hybrid DFT (HSE06) predicts that Li2MgVF6 in R3 has a computed Eg^dir of 4.32 eV.

hybrid DFT (HSE06) gives TlSn2VBr8 in P-1 a computed Eg^dir of 2.06 eV and a bandgap calculated with spin–orbit coupling (SOC) of 2.01 eV.

hybrid DFT (HSE06) gives Hg7P6Br4 in P21/c a computed Eg^dir of 2.34 eV, a bandgap calculated with spin–orbit coupling (SOC) of 2.40 eV and a computed Eg^dir (with SOC) of 2.40 eV.

hybrid DFT (HSE06) predicts that C11H18O4 in P-1 has a computed Eg^dir of 6.60 eV and a bandgap calculated with spin–orbit coupling (SOC) of 6.60 eV.

hybrid DFT (HSE06) predicts that Mg2Cr2O7 in P-1 has a computed Eg^dir of 1.81 eV.

hybrid DFT (HSE06) predicts that BaMo2H8 in Cm has a computed Eg^dir of 0.40 eV, a bandgap calculated with spin–orbit coupling (SOC) of 0.33 eV and a computed Eg^dir (with SOC) of 0.40 eV.

hybrid DFT (HSE06) predicts that beta-LiAsSe2 has a computed Eg^dir of 1.36 eV and a bandgap calculated with spin–orbit coupling (SOC) of 1.24 eV. As measured, LiAsSe2 (Cc) has an optical gap of 1.06 eV (at an unstated temperature) and a band gap of 1.06 eV (powder).

hybrid DFT (HSE06) gives Li4OsH6 in R-3c a computed Eg^dir of 4.01 eV, a bandgap calculated with spin–orbit coupling (SOC) of 3.70 eV and a computed Eg^dir (with SOC) of 3.70 eV.

hybrid DFT (HSE06) gives Pa2NHTe2 in Ibam a computed Eg^dir of 0.57 eV.

hybrid DFT (HSE06) gives YAcPuO6 in P-31c a computed Eg^dir of 2.63 eV.

hybrid DFT (HSE06) gives MgH2 in Pbca a computed Eg^dir of 2.95 eV and a bandgap calculated with spin–orbit coupling (SOC) of 2.95 eV.

hybrid DFT (HSE06) predicts that Sr6Nb2O11 in P1 has a computed Eg^dir of 5.12 eV and a bandgap calculated with spin–orbit coupling (SOC) of 5.05 eV.